Calculated properties

As measured, NiTiO3 (R-3) has a saturation moment per atom of 0.446 μB (in a saturating field, 1.5 K, pulsed-field magnetisation). Calculations on ilmenite NiTiO3 (R-3, #148) with AM05+U yield a net magnetization of 0.40 Bohr magnetons per atom.
Calculations on orthorhombic MnAl(1 0 0) (Pmma, #51) (8.5 Å thick film) with DFT (r2SCAN) yield a net magnetization of 1.60 Bohr magnetons per atom.
With hybrid DFT (HSE06), we obtain for Mg6MnGa2 (P-62m) (remark: not the ground state) a net magnetization of 0.45 Bohr magnetons per atom.
With PBEsol+SOC, we obtain for trigonal Co2Si3(0001) (P-3m1, #164) (13.9 Å thick film) a net magnetization of 0.08 Bohr magnetons per atom.
With DFT (r2SCAN), we obtain for a (11-20)-oriented slab of KIrF6 (film thickness ~8 Å, plane indexed on the ordered lattice, Cl replacing the outermost F atoms) a net magnetization of 0.25 Bohr magnetons per atom.
Calculations on monoclinic TiVO4(0 0 1) (C2/m, #12) (18.5 Å thick film) with DFT-PBEsol yield a net magnetization of 0.17 Bohr magnetons per atom.
Calculations on rhombohedral Ru2RhCoAl4(11-20) (R3m, #160) (4.2 Å thick film) with DFT-PBEsol yield a net magnetization of 0.27 Bohr magnetons per atom.
With HISS, we obtain for trigonal LaMnSbO6 (P312, #149) a net magnetization of 0.33 Bohr magnetons per atom.
With DFT-PBEsol, we obtain for TiV3O6 (R3) a net magnetization of 0.36 Bohr magnetons per atom.
With DFT-PBEsol, we obtain for the (110) surface of TiCrIrZn (F-43m) (6.4 Å film) a net magnetization of 0.69 Bohr magnetons per atom.
With WC, we obtain for tetragonal CaFeNiSi2(1 0 0) (I-4m2, #119) (9.7 Å thick film) a net magnetization of 0.22 Bohr magnetons per atom.
With DFT-PBEsol, we obtain for orthorhombic EuI2(0 1 0) (Pbca, #61) (14.8 Å thick film) a net magnetization of 2.33 Bohr magnetons per atom.
With DFT-PBEsol, we obtain for monoclinic MnPtNi4 (P2/m, #10) a net magnetization of 1.00 Bohr magnetons per atom.
With rVV10, we obtain for a nanosheet of monoclinic HfVSe3Te (Cm, #8) (number of layers: 1) a net magnetization of 0.22 Bohr magnetons per atom.
With DFT (r2SCAN), we obtain for orthorhombic ordered TiTa0.5Nb0.5O4 (Immm, #71) a net magnetization of 0.17 Bohr magnetons per atom.
With DFT-PBEsol, we obtain for the (100) surface of YFePdSi2 (I-4m2) (7.9 Å film) a net magnetization of 0.11 Bohr magnetons per atom.